Simulation summary

Within MACE-MPA-0 (machine-learned potential), RuNiGe2 [Pmn21] is found to have an E_f of -0.30 eV atom⁻¹.
Within SCAN, tetragonal VGeSi [I4mm] (remark: doubtful: it includes the strain energy of another functional's geometry) is found to have an E_f of -0.24 eV atom⁻¹.
tetragonal Au2CrF6 [P42/mnm] was studied in PBE+U, where its E_f equals -1.76 eV atom⁻¹.
Within DFT (r2SCAN), a freestanding sheet of SnP5 (remark: doubtful: it includes the strain energy of another functional's geometry) is found to have an E_f of 0.56 eV atom⁻¹.
tetragonal Ni2CoPtAl4 [P4/mmm] was studied in DFT (PBEsol), where its E_f equals -0.72 eV atom⁻¹.
Within DFT (PBE), trigonal Ru3PtNi3Ge4 [P3m1] (remark: doubtful: it includes the strain energy of another functional's geometry) is found to have an E_f of -0.14 eV atom⁻¹.
hexagonal Sc2InAlO6 [P-6m2] was studied in PW91 (remark: doubtful: it includes the strain energy of another functional's geometry), where its E_f equals -2.84 eV atom⁻¹.
tetragonal ScLuO3 [I4/mcm] was studied in DFT (PBEsol), where its E_f equals -3.07 eV atom⁻¹.
trigonal SrCeO3 (strontium cerate) [P3m1] was studied in DFT (PBE), where its E_f equals -3.08 eV atom⁻¹. Experimentally, SrCeO3 (Pnma) has a formation enthalpy of -1687 kJ/mol (298.15 K, solution calorimetry in HCl + KI).
Within DFT (PBEsol), orthorhombic RuCo3Si8 [Cmmm] is found to have an E_f of -0.51 eV atom⁻¹.
Within DFT-LDA, tetragonal Sr2TiBiO6 [P4/mmm] is found to have an E_f of -2.69 eV atom⁻¹.
Within PBE+D3(BJ), trigonal Cd2Zn2S3Se [P3m1] is found to have an E_f of -0.74 eV atom⁻¹.
hexagonal PbZnS2 [P-6m2] was studied in vdW-DF-C09 (remark: doubtful: it includes the strain energy of another functional's geometry), where its E_f equals -0.47 eV atom⁻¹.
tetragonal Fe2SSe [P4mm] was studied in r2SCAN+rVV10 (remark: doubtful), where its E_f equals -0.21 eV atom⁻¹.
tetragonal PbAu2O4 [I41/a] was studied in DFT (PBEsol), where its E_f equals -0.46 eV atom⁻¹.
monoclinic ScPb2TaO6 [C2/m] was studied in DFT (PBE) (remark: doubtful: it includes the strain energy of another functional's geometry), where its E_f equals -2.37 eV atom⁻¹.
Within vdW-DF, trigonal ZnZrCSe [P3m1] is found to have an E_f of -0.15 eV atom⁻¹.
Within PET-MAD-S 1.6 (machine-learned potential), cubic Rb2YAuCl6 [Fm-3m] is found to have an E_f of -1.97 eV atom⁻¹.
monoclinic CaFeReO6 [Pc] was studied in PBE+U, where its E_f equals -2.26 eV atom⁻¹.
trigonal LaAgOSe [P3m1] was studied in DFT (PBE), where its E_f equals -1.66 eV atom⁻¹.
Within DFT (PBE), ZrW3Si4 [Pmm2] is found to have an E_f of -0.11 eV atom⁻¹.
Within PW91, rhombohedral NbSiGeC [R3m] is found to have an E_f of 0.29 eV atom⁻¹.
Within SevenNet-l3i5+D3(BJ) (machine-learned potential), 2H-cadmium iodide is found to have an E_f of -0.86 eV atom⁻¹. When CdI2 (P-3m1) is measured, the formation enthalpy is -48 kcal/mol (CdI2 type, 298 K).
Within DFT (PBEsol), rhombohedral Ru2CoPtSi8 [R3m] is found to have an E_f of -0.44 eV atom⁻¹.